First-principles data

With r2SCAN, we obtain for the (110) face of antiperovskite Fe3ZnC a specific surface energy of 2.13 J m⁻².

Calculations on Th5Bi3 in P63/mcm with r2SCAN+rVV10 yield a ρ_calc of 11.68 g cm⁻³, an energy relative to competing phases of 78 meV atom⁻¹, an energy of cohesion of 5.45 eV/atom and a DOS(EF) of 1.20 per eV per atom.

With r2SCAN+U, we obtain for Zn2MnFe3O8 in C2/m a theoretical minimum vertical gap between the valence and conduction bands of 1.06 eV.

Calculations on Cs2Ba25Ti2O28 in I4mm with r2SCAN+rVV10 yield a formation energy from the elements of -2.78 eV/atom.

With r2SCAN, we obtain for Zn4TiMo3O12 in Cm a volume of 11.0 Å³/atom.

With r2SCAN, we obtain for the (-111) face of CsRbPbS3 in P-1 a specific surface energy of 0.14 J m⁻².

With RPBE, we obtain for the (110) face of gamma-TiCu (slab: large) a DFT-RPBE adsorption energy E_ads of H of -0.71 eV.

With r2SCAN, we obtain for Ba4TaN4 in C2/c a formation energy from the elements of -1.05 eV/atom.

With r2SCAN+rVV10, we obtain for the (102) face of ZrCuSiAs-type LaZnAsO in P4/nmm a specific surface energy of 0.85 J m⁻².

Calculations on CuHg3Be3AlTe8 in P-4 with r2SCAN+rVV10 yield a bulk modulus B of 53 GPa.

Experiment gives LaSiBO5 (P31) a volume of 11.33 Å³/atom (diffraction). Calculations on LaSiBO5 in P21/c with HSE06 yield a volume of 11.6 Å³/atom.

With r2SCAN, we obtain for Zr3HgPbB4Bi in P3m1 a volume of 17.3 Å³/atom.

Calculations on Hf2Zn2GeSi in C2/m with r2SCAN yield a shear modulus μ of 63 GPa and a Young's modulus of 163 GPa.

Calculations on Ga2Al4O9 in C2/c with HSE06 yield a theoretical Eg of 6.39 eV.

Calculations on Pt3Ga2GeSi3 in Pcca with r2SCAN yield a shear modulus μ of 43 GPa and a Young's modulus of 118 GPa.

With r2SCAN, we obtain for Ga5Al3GeO14 in R3 a magnetic moment per atom of 0.00 Bohr magnetons per atom.

Calculations on IrPt6ZnSi4 in P-43m with OFR2 yield a volume of 15.2 Å³/atom.

Calculations on PbBi30TcSe40S8 in P1 with r2SCAN+rVV10 yield a formation energy from the elements of -0.36 eV/atom.

Calculations on RhPdCu3Be5 in R3m with r2SCAN yield a ΔE_H* (r2SCAN) of -0.64 eV.

With r2SCAN+U, we obtain for BaSr11Fe8O24 in C2/m a formation energy from the elements of -2.53 eV/atom.

With optB88-vdW, we obtain for BiTi6S13Cl in R3 a magnetic moment per atom of 0.00 Bohr magnetons per atom.

With r2SCAN, we obtain for the (31-2) surface of Fe2Pd5 in C2/c a work function Φ of 4.69 eV.

Calculations on Ni4BiSb3 in P-6m2 with r2SCAN yield a ρ_calc of 9.51 g cm⁻³, an energy relative to competing phases of 14 meV atom⁻¹, an energy of cohesion of 3.74 eV/atom and a DOS(EF) of 0.48 per eV per atom.

With r2SCAN+rVV10, we obtain for In2Ge2O7 in Fd-3m a magnetic moment per atom of 0.00 Bohr magnetons per atom.